Simulation summary

Compound & Symmetry & System & Theory & Result & expt. \\
\hline
Al8SiCN4S2 & No. 38 & -4.5% uniaxial strain parallel to [100] & r2SCAN meta-GGA & maximum first-shell bond length around silicon 2.279 Å; avg. transverse strain ε_T 1.420 % & - \\
lanthanum nickel oxide La3Ni2O6 & No. 139 & under biaxial strain of +1.2% in the (001) plane & GGA-PBEsol & average volume per atom 14 A^3/atom & unstrained La3Ni2O6 (I4/mmm): volume 13.83 Å³/atom (298 K, diffraction) \\